{"formula": "CdGeTeO6", "sg": "#162", "xc": "rev-vdW-DF2", "mean atomic volume [Å³ per atom]": 12.8}
{"formula": "C40H60N2O6", "sg": "#2", "case": "at 4 GPa", "measured": "C40H60N2O6 (P-1): a = 5.097, b = 10.746, c = 16.604 Å (single crystal, 120 K, single-crystal X-ray diffraction, on the paper's own axes)", "xc": "rVV10", "remark": "doubtful", "cell length c [Å]": 16.12}
{"formula": "TiInF6", "sg": "#148", "xc": "mBEEF", "remark": "doubtful: it includes the strain energy of another functional's geometry", "ΔEf [eV atom⁻¹]": -3.13}
{"formula": "Ti2MnPt2CoAl2", "sg": "#21", "case": "C222-type ordering", "xc": "DFT (PBEsol)", "ΔEf [eV atom⁻¹]": -0.75}
{"formula": "K2In", "sg": "#191", "xc": "DFT (r2SCAN)", "B0 [GPa]": 11}
{"formula": "BaTiAs2O8", "sg": "#147", "xc": "MACE-MPA-0 (machine-learned potential)", "elastic tensor component C44 [GPa]": 17.99, "Hill-averaged Poisson ratio": 0.266, "polycrystalline longitudinal sound velocity [km/s]": 4.089, "speed of sound (shear waves, polycrystal) [km/s]": 2.308, "θD^el [K]": 308.1}
{"formula": "Y3Pd2In3", "sg": "#189", "case": "-1.6% isotropic strain within the (0001) plane", "xc": "DFT (r2SCAN)", "unit-cell edge length a [Å]": 7.557, "cell length c [Å]": 3.731, "calculated density [g/cm³]": 7.414, "average nearest-neighbour interatomic distance [Å]": 2.949, "minimum distance from Y to its nearest neighbors [Å]": 2.940, "maximum distance from Y to its first-shell neighbors [Å]": 2.940}
{"formula": "Pd2MnGa", "sg": "#225", "case": "at 10 GPa", "xc": "DFT (r2SCAN)", "magnetic moment per atom [Bohr magnetons per atom]": 1.08}